{"formula": "layered perovskite LiLaNb₂O₇", "sg": "I4̄m2, #119", "xc": "MACE-MPA-0 (machine-learned potential)", "ΔHf [eV atom⁻¹]": -2.9}
{"formula": "MgZnBi₄O₁₂", "sg": "Pm, #6", "case": "+1.6% biaxial strain in the (001) plane", "xc": "PET-OMat-S+D3(BJ) (machine-learned potential)", "volume [Å3/atom]": 14}
{"formula": "AlSb", "sg": "Pmmn", "case": "+0.8% biaxial strain in the (100) plane", "xc": "SevenNet-0 (machine-learned potential)", "remark": "doubtful", "strain energy Es [meV atom⁻¹]": 0.655, "direction-averaged in-plane stress σip (positive for tension) [GPa]": 0.397}
{"formula": "LaY₃O₆", "sg": "R3, #146", "case": "-1.5% biaxial strain in the (0001) plane", "xc": "CHGNet 0.3.0 (machine-learned potential)", "volume [Å3/atom]": 15}
{"formula": "Ta₅NbRu₆", "sg": "C2/m, #12", "case": "at 2 GPa", "xc": "PBEsol", "volume [Å3/atom]": 15}
{"formula": "Re₃Mn₃Pt₂", "sg": "P6̄m2, #187", "xc": "PBEsol", "lattice parameter along the a axis [Å]": 5.393, "unit-cell parameter c [Å]": 4.203, "ρ [g/cm3]": 17.47, "average nearest-neighbor distance [Å]": 2.547}
{"formula": "CsRbCl₂", "sg": "P3̄m1, #164", "xc": "vdW-DF-cx", "calculated band-gap energy [eV]": 5.1}
{"formula": "BiGaO₃", "sg": "P6₃/mmc, #194", "case": "on the lattice of LuGaO3", "xc": "vdW-DF2", "calculated band-gap energy [eV]": 1.5}
{"formula": "KNaMnF5", "sg": "C2/m", "xc": "PBE+U", "lattice parameter along the a axis [Å]": 12.22, "unit-cell parameter b [Å]": 5.831, "unit-cell parameter c [Å]": 7.831, "interaxial angle β in the conventional cell [°]": 117.0}
{"formula": "Sr₄PdPb", "sg": "Pmn2₁, #31", "xc": "PBE", "longest Pb bond length in the first coordination shell [Å]": 3.860}
{"formula": "Mg3Cu3P4", "sg": "P-43m", "xc": "PBE", "ρ [g/cm3]": 3.546, "average nearest-neighbor distance [Å]": 2.427, "lattice parameter along the a axis [Å]": 5.661, "average distance from the P site to its 6 nearest neighbors [Å]": 2.471}
{"formula": "Al3P2Sb", "sg": "Imm2", "xc": "r²SCAN0", "calculated Eg (direct) [eV]": 2.341}
{"formula": "Cu₂GaAlO₄", "sg": "Pnnm, #58", "case": "-4.5% biaxial strain in the (001) plane", "xc": "PBEsol", "strain energy Es [meV atom⁻¹]": 64.70, "direction-averaged in-plane stress σip (positive for tension) [GPa]": -22.90}
{"formula": "KLaHf2O6", "sg": "Fm-3m", "case": "on the lattice of KLaTi2O6", "xc": "PBEsol", "hole conductivity effective mass (directional harmonic mean) [mₑ]": 1.126}
{"formula": "VSnS₃Se", "sg": "P2₁/m, #11", "case": "+0.75% uniaxial strain along [001]", "xc": "PBE+D3(BJ)", "longest Sn bond length in the first coordination shell [Å]": 2.715, "mean lateral strain ε_lat [%]": -0.122}
{"formula": "quartz-type germania", "xc": "PBE", "ρ [g/cm3]": 4.021, "lattice parameter along the a axis [Å]": 5.086, "unit-cell parameter c [Å]": 5.787, "observed": "density = 4.25 g/cm³ (hexagonal, 298 K), a = 4.987, c = 5.652 Å (alpha-quartz type, 300 K, diffraction)"}
{"formula": "CoPd3", "sg": "P4/mmm", "xc": "PBEsol", "total magnetic moment per atom [μ_B/atom]": 0.7, "observed": "CoPd3 (phase not stated): saturation moment per atom = 0.84 μB"}
{"formula": "Sr₂IrVO₆", "sg": "I4/m, #87", "case": "+3% biaxial strain in the (110) plane", "xc": "r2SCAN", "remark": "doubtful", "strain energy Es [meV atom⁻¹]": 20.79}
{"formula": "ZnBi₂SnO₆", "sg": "R3, #146", "xc": "LDA", "calculated band-gap energy [eV]": 3.0}
{"formula": "defect chalcopyrite HgAl₂Te₄", "xc": "PBEsol", "hole conductivity effective mass (directional harmonic mean) [mₑ]": 0.239}
{"formula": "hafnium titanate (HfTiO₄)", "sg": "Cmmm, #65", "xc": "SevenNet-l3i5 (machine-learned potential)", "volume [Å3/atom]": 12}
{"formula": "BaSrBi", "sg": "Imm2, #44", "case": "-2.4% biaxial strain in the (100) plane", "xc": "PET-OMat-S (machine-learned potential)", "strain energy Es [meV atom⁻¹]": 9.061, "direction-averaged in-plane stress σip (positive for tension) [GPa]": -1.452}
{"formula": "CsCl-type nickel monoaluminide", "case": "-2% uniaxial strain along [111]", "xc": "r2SCAN", "density of electronic states g(E) within roughly 0.2 eV on either side of the Fermi level [states/eV per atom]": 0.388, "avg. Fermi velocity vF [10⁵ m/s]": 7.563}
{"formula": "cobalt aluminide (CoAl)", "sg": "P2₁3, #198", "xc": "PBE", "ρ [g/cm3]": 5.893, "average nearest-neighbor distance [Å]": 2.383, "lattice parameter along the a axis [Å]": 4.592, "average distance from the Al site to its 13 nearest neighbors [Å]": 2.637, "observed": "CoAl (Pm-3m): density = 6.04 g/cm³"}
{"formula": "TaTi₂C₂N", "sg": "P3̄m1, #164", "xc": "PBEsol", "calculated band-gap energy [eV]": 0.0}
{"formula": "K₂RbSbCl₆", "sg": "Fm3̄m, #225", "xc": "r2SCAN", "ρ [g/cm3]": 2.253, "average nearest-neighbor distance [Å]": 2.954, "lattice parameter along the a axis [Å]": 11.37, "average distance from the Sb site to its 6 nearest neighbors [Å]": 2.635}
{"formula": "SnP2S6", "case": "sheet, +2% biaxial strain in its plane", "xc": "PBE", "CBM depth below vacuum [eV]": 5.1}
{"formula": "Sn₂GeSiO₆", "sg": "R3, #146", "xc": "PBE", "hole conductivity effective mass (directional harmonic mean) [mₑ]": 0.488}
{"formula": "indium monotelluride (InTe)", "case": "ultrathin sheet, +2% biaxial strain in its plane", "xc": "PET-OMAD-S (machine-learned potential)", "strain energy Es [meV atom⁻¹]": 5.080, "average in-plane stress (tensile positive) [N/m]": 0.976}
{"formula": "CoWP", "sg": "Pnma, #62", "xc": "LDA", "density of electronic states g(E) within roughly 0.4 eV on either side of the Fermi level [states/eV per atom]": 0.608}
{"formula": "SrHfO3", "sg": "Cmcm", "xc": "LDA", "calculated band-gap energy [eV]": 3.9, "observed": "SrHfO3 (cubic perovskite, Pm-3m): band gap = 6.1 eV"}
{"formula": "CuPt-ordered InGaSb₂", "xc": "PBE", "remark": "doubtful: it includes the strain energy of another functional's geometry", "relative total energy (P3m1 phase taken as zero) [meV atom⁻¹]": -11.64}